DFT results

r²SCAN predicts that orthorhombic intermetallic Co₃Ru₃Ni₂Cu₆ [Amm2] (remark: doubtful: it relaxed to a cell whose proportions differ from the given one's by over 8%) has a net magnetic moment of 0.83 μB per atom.

BEEF-vdW predicts that a Bi-for-Te substitution (Bi_Te) in trigonal francium potassium silver telluride (FrKAg₂Te₂) [P3̄m1] (1 in 8) (remark: doubtful: it includes the strain energy of another functional's geometry) has a substitution energy of 1.84 eV.

MS0 gives a neutral P vacancy defect (Vac_P) (site 5 of 6) in monoclinic In₅Ga₃P₆As₂ [Pm] (32-atom cell) a calculated gap between filled and empty levels of 0.000 eV.

PET-OMat-S (machine-learned potential) gives TaNbPd6 [P-6m2] a shear modulus (Hill average) of 82.05 GPa, a Young's modulus (Hill average) of 216.8 GPa, a highest zone-centre vibration of the computed cell of 223.6 cm⁻¹, an energy of mixing from NbPd3 and TaPd3 in the P63/mmc structure of 0.331 meV/atom, a Poisson's ratio (Hill average) of 0.321 and a longitudinal speed of sound in a polycrystal of 5.059 km/s.

DFT-LDA gives a neutral native Ni interstitial (Niᵢ) in orthorhombic nickel bismuth oxide (NiBi₂O₆) [Pnnm] (36-atom cell, from the pure elements) (remark: doubtful: it includes the strain energy of another functional's geometry) a formation energy of 0.77 eV.

r²SCAN+D3(BJ) gives a neutral O vacancy defect (Vac_O) (site 5 of 6) in triclinic LiZnBO₃ [P1̄] (48-atom cell, from the pure elements) a formation energy of 5.72 eV.

r²SCAN predicts that a neutral Zn vacancy defect (Vac_Zn) (site 1 of 3) in orthorhombic intermetallic Sr₅Zn₆ [Cmmm] (33-atom cell, Sr-rich) has a formation energy of 0.31 eV.

SG4 predicts that tetragonal intermetallic TaNi₂Al₅ (100) [I4/mmm] (7.9 Å film) (remark: doubtful: it includes the strain energy of another functional's geometry) has a surface energy of 2.00 J/m².

DFT-LDA gives Mg3LaAl8 [P3m1] a formation energy of -0.15 eV per atom.

r²SCAN predicts that a Co-for-Ir substitution (Co_Ir) (site 1 of 2) in tetragonal intermetallic Sc₄Ir₃Ni [I4/mmm] (1 in 12) has a lattice constant a of 4.474 Å, a lattice constant c of 12.99 Å, a mean distance from the doped site to its 8 nearest neighbours of 2.730 Å and a change in volume per atom of -0.646 %.

HSE predicts that orthorhombic Si₂GeSn [Imm2] has a density of states within about 0.4 eV of the Fermi level of 0.019 states/eV per atom.

DFT-LDA predicts that Al substituting for Sn in HfPd9Sn2 [P4/mmm] (1 in 4) (remark: doubtful: it includes the strain energy of another functional's geometry) has a substitution energy of -0.49 eV.

r²SCAN+D3(BJ) gives a sheet of GaSnTe [R-3m] (1 layer) a formation energy of -0.16 eV per atom.

r²SCAN+D3(BJ)-ATM+SOC predicts that tetragonal intermetallic CaSc₄Ga₅ (110) [P4/mmm] (9.5 Å film) has a work function of 3.62 eV.

HSE predicts that a Hg-for-Al substitution (Hg_Al) (site 1 of 2) in triclinic intermetallic Ba₂Al₃ [P1̄] (1 in 18) has a substitution energy of -0.41 eV.

PBEsol+DMFT predicts that a F-for-O substitution (F_O) (next to 1 Ta) in monoclinic tantalum vanadium oxide (Ta₂VO₆) [C2/m] (1 in 24) has a largest lasting moment of a d shell in the paramagnet of 2.968 μB and a largest instantaneous moment of a d shell of 3.036 μB.

r²SCAN+rVV10 gives a Fe-for-W substitution (Fe_W) in orthorhombic VWGeSi₃ [Amm2] (1 in 6) a density of states within about 0.4 eV of the Fermi level of 0.314 states/eV per atom.

GGA-PBEsol predicts that Ru4NiAl5 [C2/m] has a volume of 12.9 Å³ per atom.

EAM (force field) predicts that the (010) surface of Fe2PtNi4 [Cm] (6.4 Å film) has a surface energy of 2.27 J/m².

r²SCAN+rVV10 predicts that tetragonal manganese germanide (MnGe₂) [I4/mcm] has a net magnetic moment of 0.69 μB per atom.

PET-OMat-S (machine-learned potential) gives monoclinic Ta₁₁NbSe₄₈I₄ [P2] (remark: doubtful: the cells may differ in a second way, such as a distortion that only some of them made, so their differences needn't come from the stated change) an energy of mixing from Nb3Se12I and Ta3Se12I in the P4/mnc structure of -0.753 meV/atom.

rMS-RPBEl gives tetragonal intermetallic Zr₄FeGa [P4/mcc] a density of states within about 0.4 eV of the Fermi level of 1.157 states/eV per atom.

HSE gives hexagonal intermetallic YbAuIn (101̄0) [P6̄2m] (6.7 Å film) a calculated band gap of 0.00 eV.

HSE gives AuSiAs [P1] a calculated widest gap near the Fermi level of 0.815 eV and a calculated gap between filled and empty levels of 0.815 eV.

SG4 gives monoclinic CaPb₄Te₂Se₃ [Cm] (remark: doubtful: it includes the strain energy of another functional's geometry) an energy of mixing from CaPb4Te5 and CaPb4Se5 in the I4/m structure of 21.15 meV/atom.

MACE-MPA-0 (machine-learned potential) predicts that tetragonal intermetallic Fe₄Ni₅ [I4/mmm] has a bulk modulus of 181 GPa.

GGA-PBEsol predicts that rhombohedral GeSi₈C [R3m] has a density of states within about 0.4 eV of the Fermi level of 0.091 states/eV per atom.

r²SCAN+rVV10 gives tetragonal intermetallic Hf₃MnIr₂ (110) [P4/mmm] (9.2 Å film) a density of states within about 0.2 eV of the Fermi level of 0.426 states/eV per atom, a spin polarisation near the Fermi level of -16.61 % and a largest spin moment on one atom of 3.859 μB.

PET-OMAD-S (machine-learned potential) gives Nb substituting for Sc in Sc2Zn3In3 [Pmmm] (1 in 8) a substitution energy of 0.91 eV.

r²SCAN+rVV10 gives In substituting for Si in LaPdGa2Si [C2] (1 in 5) a substitution energy of 0.37 eV.

r²SCAN gives an As-for-S substitution (As_S) (next to 2 Cd and 2 Zn) in tetragonal cadmium zinc sulfide (CdZn₃S₄) [P4̄m2] (6.25% As) a calculated widest gap near the Fermi level of 1.633 eV and a calculated gap between filled and empty levels of 0.000 eV. In experiments on Cd0.25Zn0.75S (alloy, P63mc), the band gap is 3.2 eV (film, optical absorption).

HSE gives the (11-20) surface of HfV3In2C2 [P3m1] (7.6 Å film) (remark: doubtful: it includes the strain energy of another functional's geometry) a surface energy of 2.11 J/m².